Computed values

| formula | space group | case | experiment | functional | remark | result |
|---|---|---|---|---|---|---|
| Mo3Sb | Pm-3n | - | - | DFT (r2SCAN) | - | V/N 16.5 Å³ per atom |
| Ge2NbPd3 | P63/mmc | - | - | SOGGA | - | V/N 15.0 Å³ per atom |
| BrCdClFK | Cm | - | - | DFT (PBEsol) | - | ΔEf -1.77 eV atom⁻¹ |
| Al5CoNbRu5 | I-4m2 | at 6 GPa | - | rev-vdW-DF2 | - | DOS within ~0.4 eV of EF 0.561 states/eV per atom |
| CaCrRh2 | P4/mmm | at 12 GPa | - | DFT (LDA) | - | DOS within ~0.2 eV of EF 1.126 states/eV per atom; Fermi-surface average of vF 2.605 10⁵ m/s; maximum spin magnetic moment on a single atom 0.000 μB; spin polarization around the Fermi energy 12.14 % |
| ordered In0.2Al0.8P0.8Sb0.2 | R3m | +1% biaxial strain in the (0001) plane | - | DFT (r2SCAN) | - | mh* (harmonic average over directions) 0.289 mₑ; energy difference ΔE with respect to the unstrained lattice 2.346 meV per atom; mean in-plane stress (negative in compression) 1.618 GPa |
| Co2Ge | Pnma | no spin | - | hybrid DFT (HSE06) | doubtful: it includes the strain energy of another functional's geometry | E − E(FM start) 407.6 meV per Co atom |
| Ba3Pb2Sn2Zn2 | Cm | - | - | hybrid DFT (HSE06) | - | V/N 33.9 Å³ per atom |
| yttrium pentaphosphide | P21/m | +1% uniaxial strain along [100] | - | hybrid DFT (HSE06) | - | distance from P to its farthest first-shell neighbor 2.198 Å; average strain perpendicular to the loading direction -0.164 % |
| Al3CoSi2Y3 | P-62m | - | - | hybrid DFT (HSE06) | without LO-TO splitting | highest-frequency Γ mode without LO–TO splitting 337 cm⁻¹ |
| Cu2SnBi | P3m1 | - | - | N12 | doubtful: it includes the strain energy of another functional's geometry | energy difference ΔE with respect to the P-3m1 arrangement having 50% dissimilar-atom pairs -1.513 meV per atom |
| VMnCoCu | Pmmm | - | - | DFT (PBEsol) | doubtful | K0 206 GPa |
| ordered Sr5N2Se0.5S1.5 | P1 | -1% biaxial strain in the (010) plane | - | DFT (PBEsol) | - | electron effective mass 0.27 mₑ |
| Al2GaZr | I4/mmm | - | - | DFT (r2SCAN) | - | DOS within ~0.2 eV of EF 0.287 states/eV per atom; Fermi-surface average of vF 7.255 10⁵ m/s |
| ErPS4 | I41/amd | - | ErPS4 (I41/acd): volume = 22.22 Å³/atom (diffraction) | DFT (PBEsol) | - | V/N 22.7 Å³ per atom |
| Ca6Cl6O2S | P-31m | - | - | vdW-DF-cx | - | V/N 22.1 Å³ per atom |